Calculated properties

Formula	Symmetry	System	Functional	Remark	Result	lab value
Fe2Pd5	Immm, No. 71	-	MACE-MPA-0 (machine-learned potential)	-	shear modulus (Hill average) 59.65 GPa; Young's modulus (Hill average) 159.8 GPa; Poisson's ratio (Hill average) 0.339; longitudinal speed of sound in a polycrystal 4.854 km/s; transverse speed of sound in a polycrystal 2.395 km/s; elastic Debye temperature 326.9 K	-
C27H20OSe2	P-1, No. 2	-	rVV10	-	formation energy -0.1 eV/atom	-
Ni2GeSi	P4/nmm	-1.5% biaxial strain in the (001) plane	r²SCAN	-	volume 12 Å³/atom	-
Li3WO3H3	R3	-	r²SCAN	doubtful	hole mass (harmonic mean over directions) 3.371 m_e	-
Nb3HfO8	Pmmm, No. 47	-	MACE-MPA-0 (machine-learned potential)	-	lowest optical phonon at the zone centre (negative if imaginary) 34.21 cm⁻¹	-
carbon disulfide	C2/c, No. 15	-	r2SCAN+D3(BJ)	-	mean distance from the S site to its first shell of neighbours 1.552 Å	-
Rb2VBr2I4	I4/mmm, No. 139	-	PBEsol	-	volume 36 Å³/atom	-
strontium hexafluorosilicate	R-3, No. 148	-	HSE06+BSE	-	binding energy of the lowest direct exciton 2.201 eV; refractive index at 589 nm with excitons 1.394	-
C6H8N10O10	P-1, No. 2	(001) in-plane biaxial strain of +1%, no out-of-plane cell relaxation	HSE06+D3	-	mean distance to the nearest neighbour 1.203 Å; shortest distance from H to its first shell of neighbours 1.022 Å; longest distance from H to its first shell of neighbours 1.028 Å	-
yttrium niobate	I4_1/amd, No. 141	-	PBEsol	without LO-TO splitting	highest zone-center phonon 898 cm-1	YNbO4 (M fergusonite (monoclinic), C2/c): highest zone-centre phonon 832 cm⁻¹ (Raman-active modes only, Raman spectroscopy)
LiCoC4O4	P-43m, No. 215	at a pressure of 2 GPa	HSE06	-	lattice constant a 5.476 Å; density 1.799 g/cm³; mean distance to the nearest neighbour 1.287 Å; shortest distance from Co to its first shell of neighbours 1.716 Å; longest distance from Co to its first shell of neighbours 1.716 Å; change in volume -5.284 %	LiCoC4O4 (P-43m) at ambient pressure: a = 5.542 Å (crystal structure determination)
Mo2VReS8	Imm2	+2.4% biaxial strain in the (010) plane	HSE06	-	calculated band gap 0.7 eV	-
Sb2SSeTe	C2/m, No. 12	-	PBEsol+D3	-	formation energy -0.3 eV/atom	-
Sr2IrRhZn4	Amm2, No. 38	-	PBEsol	-	lowest optical phonon at the zone centre (negative if imaginary) 59.22 cm⁻¹	-
FrRbK2Cl4	P2/m	on the lattice of CsRbK2Cl4	HSE06+BSE	-	median energy of the optical transitions 8.935 eV	-
Pt3PdCo4	P4mm, No. 99	in the ferromagnetic phase	PBEsol	-	volume 13 Å³/atom	-
LaAg3Sb2	P-3m1, No. 164	-	r²SCAN	-	volume 24 Å³/atom	-
CaPd4In2Sn	R-3m	-	HSE03	-	volume 19 Å³/atom	-
ErFeGa5	P4/mmm, No. 123	-	HSE03	-	magnetic moment 0.7 μB/atom	-
SrPd2AsP3	Imm2, No. 44	-1.6% equibiaxial strain in (010)	mBEEF	-	volume 20 Å³/atom	-
Ag4La3SbO4S4	I4mm, No. 107	-	r²SCAN	-	formation energy -1.9 eV/atom	-
1T-vanadium ditelluride	-	+3% equibiaxial strain in (0001)	rev-vdW-DF2	-	strain normal to the (0001) plane -3.065 %	-
Ga2TeSe	Ima2, No. 46	+1.5% equibiaxial strain in (001)	HSE06	-	calculated band gap 0.6 eV	GaTe0.5Se0.5 (alloy, monoclinic, C2/m): band gap 1.8 eV (nanostructure, photoluminescence)
LaMnAl6	P4/mmm, No. 123	collinear AFM, moments changing sign from one (001) plane to the next	PBEsol	-	magnetic moment 0.0 μB/atom	-
Cr4PtPd2Ni3	P4mm, No. 99	-	PBEsol	not the ground state	lowest optical phonon at the zone centre (negative if imaginary) 58.17 cm⁻¹	-
Sc2AlSi2	Immm	-	optB86b-vdW	-	volume 17 Å³/atom	-
C10H10Br2N2	P-1	at 1 GPa	HISS	doubtful	hole mass (harmonic mean over directions) 2.756 m_e	-
FeAuBi4	P2/m	-	optB88-vdW	-	magnetic moment 0.2 μB/atom	-
Pt2Al3	P-3m1	+1% uniaxial strain along [11-20]	HSE06	-	density of states within about 0.2 eV of the Fermi level 0.150 states/eV per atom	-
K4Au4SnSi	C2, No. 5	-	PBEsol	-	formation energy -0.2 eV/atom	-
TiSnTaS6	R3, No. 146	-	rVV10	-	lowest optical phonon at the zone centre (negative if imaginary) 53.40 cm⁻¹	-
CaAl2	R-3m	-	r²SCAN	-	density of states within about 0.2 eV of the Fermi level 0.387 states/eV per atom; mean Fermi velocity 7.749 10⁵ m/s	-